DFT (PBEsol) predicts that ZrCo6Pb4Si2 (space group P-6m2, #187) has an average volume per atom of 15.2 Å³/atom.
MACE-MPA-0+D3(BJ) (machine-learned potential) gives LuCr2AlO6 (space group R3, #146) an elastic modulus C44 of 101.2 GPa, an isotropic Poisson ratio (VRH) of 0.315, a vL (polycrystal) of 7.196 km/s, a shear sound speed (polycrystalline) of 3.740 km/s and a θD from elastic constants of 569.5 K.
rVV10 gives C8H5BrN2O6 (space group P-1) (remark: doubtful) a hole conductivity effective mass (directional harmonic mean) of 5.852 m_0.
PET-MAD-S 1.6 (machine-learned potential) gives BeK2F4 (space group I-42m, #121) a formation energy per atom of -3.21 eV atom⁻¹.
rev-vdW-DF2 gives V2Nb2S5Se3 (space group Pm, #6) (no spin) an average volume per atom of 19.0 Å³/atom.
DFT (PBEsol) predicts that Ti2InGe (space group P4/mmm, #123) has an incompressibility of 118 GPa.
DFT (r2SCAN) gives AgAuSrO2 (space group C2/c, #15) a D_calc of 7.978 g/cc, an average distance from each atom to its closest neighbor of 2.128 angstrom, a unit-cell parameter a of 8.455 angstrom, a cell length b of 8.205 angstrom, a c-axis length of 6.605 angstrom and a ∠(a, c) of the conventional cell of 129.5 °.
hybrid DFT (HSE06) predicts that Fe3Ni (space group Cmmm, #65) has a computed VBM–CBM gap of 0.00 eV.
SOGGA gives MgCdHg2Se4 (space group P3m1) (-2% biaxial strain in the (0001) plane) a strain energy of 5.722 meV per atom and an average in-plane stress (σxx + σyy)/2 (tensile > 0) of -1.610 GPa.
hybrid DFT (HSE06) predicts that MnCu2Zn (space group P4/mmm, #123) (remark: doubtful: it includes the strain energy of another functional's geometry) has a formation energy per atom of 0.01 eV atom⁻¹.
PBEsol+D3(BJ) gives RbAu2As (space group Cmcm, #63) (on the lattice of CsAu2As) a computed Eg (direct) of 0.884 eV.
LAK predicts that CaZn (space group Pm-3m, #221) has an average volume per atom of 25.3 Å³/atom.
TASK gives Mo2GeSe6 (space group C2/m, #12) a N(E) within ~0.2 eV of EF of 0.232 states/eV per atom.
optB88-vdW predicts that Ga2Bi2Te5 (space group P-3m1, #164) (remark: doubtful: it includes the strain energy of another functional's geometry) has a formation energy per atom of -0.21 eV atom⁻¹.
PET-OMat-S (machine-learned potential) predicts that Co4Pd3Mn2 (space group C2/m, #12) has a lowest Γ-point phonon frequency excluding acoustic modes (imaginary reported as negative) of 111.6 cm-1.
HSE12s predicts that Pu3Ge (space group P4mm, #99) has a net magnetic moment μ of 0.00 Bohr magnetons per atom.
r2SCAN+D3(BJ) predicts that SrBi2O4 (space group C2/m, #12) has an average volume per atom of 17.9 Å³/atom.
DFT (PBEsol) gives YPd2In3 (space group P6/mmm) a lowest Γ-point phonon frequency excluding acoustic modes (imaginary reported as negative) of -47.06 cm-1.
DFT (PBEsol) predicts that TiNi4Au (space group F-43m, #216) (at 7.5 GPa) has a N(E) within ~0.2 eV of EF of 0.619 states/eV per atom.
DFT (PBEsol) predicts that SiO2 (space group I4_1/amd, #141) has an average volume per atom of 8.7 Å³/atom. As measured, SiO2 (P3221) has a volume of 12.57 Å³/atom (diffraction).
WC predicts that ZrSi2 (space group P6422) (remark: doubtful: it includes the strain energy of another functional's geometry) has a formation energy per atom of -0.60 eV atom⁻¹. Experimentally, ZrSi2 (orthorhombic, Cmcm) has a formation enthalpy of -159.4 kJ/mol (298 K).
HSEsol predicts that PtCo3Ni (space group R3m) (remark: doubtful: the cell isn't fully relaxed) has an average volume per atom of 12.3 Å³/atom.
DFT (PBEsol) gives In4Al2P3As3 (space group P3m1) (on the lattice of In4Ga2P3As3) a hole conductivity effective mass (directional harmonic mean) of 0.121 m_0, a G_Hill of 32.59 GPa, a Young's modulus E in the Hill approximation of 83.99 GPa, an elastic modulus C11 of 116.3 GPa and an elastic modulus C12 of 44.56 GPa.
hybrid DFT (HSE06) predicts that ScCr2Ge2 (space group I4/mmm, #139) (-0.5% biaxial strain in the (001) plane) has a net magnetic moment μ of 0.00 Bohr magnetons per atom.
DFT (PBEsol) predicts that FeNiAs (space group P-62m, #189) (spins parallel) has a N(E) within ~0.2 eV of EF of 0.801 states/eV per atom, a spin polarization P close to the Fermi level of -63.42 % and a largest on-site spin moment of 1.508 μB.
vdW-DF-cx predicts that In4SiC4 (space group P6_3mc, #186) (remark: doubtful: it includes the strain energy of another functional's geometry) has a formation energy per atom of 0.87 eV atom⁻¹.
DD-RSH-CAM predicts that K2SrTa2O7 (space group I4/mmm) (-3% uniaxial strain along [110]) has a computed Eg (direct) of 5.726 eV.
DFT (r2SCAN) gives Ru3ZnSi2 (space group P4/mmm, #123) (at 6 GPa) a N(E) within ~0.2 eV of EF of 0.583 states/eV per atom.
PET-OMat-S (machine-learned potential) gives Co (space group P4132) (-1.5% biaxial strain in the (110) plane) an average volume per atom of 10.9 Å³/atom. In the lab, unstrained Co (Fm-3m) shows a volume of 11.13 Å³/atom (diffraction).
hybrid DFT (HSE06) predicts that TaCoNiAl5 (space group Pmm2, #25) has a θD from elastic constants of 477.6 K.
DD-r2SCANH predicts that IrBiS (space group P2_13, #198) (-2.4% uniaxial strain along [001]) has a computed Eg (direct) of 1.560 eV.
DFT (r2SCAN) gives Mg2RuAl (space group P6_3/mmc, #194) a N(E) within ~0.2 eV of EF of 0.476 states/eV per atom.